Calculated properties

* La2Cl5At [Pm]: r2SCAN calculated widest gap near the Fermi level 3.165 eV, calculated gap between filled and empty levels 3.165 eV
* SrPtGe3 [I4mm]: r2SCAN calculated band gap 0.00 eV; vs experimental value: band gap = 0 eV (BaNiSn3 type, a metal, no gap)
* Y3RhGa3Sn2 intermetallic [P-62m], (10-10)-oriented surface, 6.2 Å film: r2SCAN calculated band gap 0.00 eV
* TiPd3Zn4 intermetallic [P4/mmm]: PBEsol density of states within about 0.4 eV of the Fermi level 0.510 states/eV per atom
* PdIn6 intermetallic [P4/mmm], gallium on the indium site (site 1 of 3), 1 in 24: HSE06 substitution energy 0.15 eV
* GdCr2Si2 [I4/mmm]: PBEsol volume 15.5 Å³/atom
* RbAlPH [P63mc], (11-20) surface, 7.9 Å film: HSE06 ionization energy 3.96 eV
* Nb8V2Mo intermetallic [C2/m], (1 0 0)-oriented surface, 15.1 Å film: PBEsol calculated band gap 0.00 eV
* ZnCd3Te4 [P-43m]: PBEsol hole mass (harmonic mean over directions) 0.156 m_e
* NbW2S3Te3 [Cm], two-dimensional crystal, 3 layers: optB86b-vdW (remark: doubtful) work function 5.09 eV
* (0 1 0) gallium tantalate surface [Pna21], 9.3 Å film: r2SCAN electron affinity 4.53 eV
* (1 1 0) lithium gallate surface [I-42d], 7.9 Å film: HSE06 mean distance to the nearest neighbour 1.824 Å, distance between the film's outermost nuclei 6.460 Å, shortest distance between two atoms 1.722 Å
* (0 1 0) LaPTe surface [Pnma], 6.0 Å film: HSE06 calculated band gap 0.00 eV
* palladium sulfide (Pd5S2) [P-1], copper on the palladium site (10-fold site), 1 in 20: PBEsol substitution energy 0.13 eV
* In3Al4P2As5 [Cm]: PBEsol bulk modulus 68 GPa
* BaPb3Ca4Te8 [I4/mmm]: PBEsol energy of formation -1.16 eV/atom
* lanthanum platinum aluminum germanide (La2Pt4AlGe3) [P-4m2]: PBEsol density of states within about 0.4 eV of the Fermi level 0.569 states/eV per atom
* (1 1 0) zircon-type scandium vanadate surface, 9.6 Å film: BLYP electron affinity 4.72 eV
* Ir2InGa intermetallic [P4/mmm], (1 1 0)-oriented surface, 12.6 Å film: LDA (remark: doubtful: it includes the strain energy of another functional's geometry) surface energy 1.91 J/m2
* MoRh3Al2 intermetallic [P4/mmm], (1 1 0)-oriented surface, 8.1 Å film: PBEsol surface energy 2.46 J/m2
* Ti2NbPd intermetallic [P4/mmm], (1 1 0)-oriented surface, 4.5 Å film: SOGGA density of states within about 0.2 eV of the Fermi level 1.770 states/eV per atom
* La2GeS5 [Pbam], neutral interstitial lithium atom, 32-atom cell, from the pure elements: PBEsol (remark: doubtful: a reported test of magnetic order or of stability may not show what is said of it) defect formation energy -1.43 eV
* (1 0 0) thallium hexafluoroantimonate surface [C2/m], 3.8 Å film: HSE06 calculated smallest direct gap 6.320 eV
* Pd2AuAgSn4 intermetallic [P2/m], neutral palladium vacancy defect (next to 2 Ag and 6 Sn), 32-atom cell, from the pure elements: PBEsol defect formation energy 1.43 eV
* beryllium cadmium zinc telluride (BeCdZnTe3) [P3m1], neutral tellurium-on-zinc antisite defect, 24-atom cell, from the pure elements: vdW-DF3-opt2 (remark: doubtful: it includes the strain energy of another functional's geometry) defect formation energy 2.70 eV
* SrAu2AgAl2 intermetallic [P-3m1], (10-10)-oriented surface, 11.5 Å film: PBEsol work function 4.31 eV
* Sr3Cd2P4 [C2/m]: LDA calculated band gap 0.00 eV
* CuP2BiSe6 [R-3]: vdW-DF-cx calculated band gap 1.32 eV; vs experimental value: CuP2BiSe6 (P-31c): band gap = 1.2 eV (powder, 295 K, diffuse reflectance)
* lithium zinc phosphate [I-4], germanium on the phosphorus site, 1 in 5: r2SCAN net spin moment of the cell 1 μB, largest spin moment on one atom 0.170 μB
* Sn3GeSi6 [Cm], neutral silicon vacancy defect (site 6 of 6), 30-atom cell, from the pure elements: HSE06 (remark: doubtful: it includes the strain energy of another functional's geometry) defect formation energy 2.21 eV
* Al5Ge [Cmmm], neutral Al-on-Ge antisite, 36-atom cell: r2SCAN mean outward shift of the defect site's first shell of neighbours -0.025 Å, largest shift of a host atom 0.026 Å
* RhNiAl2 intermetallic [P4/mmm]: r2SCAN density of states within about 0.4 eV of the Fermi level 0.473 states/eV per atom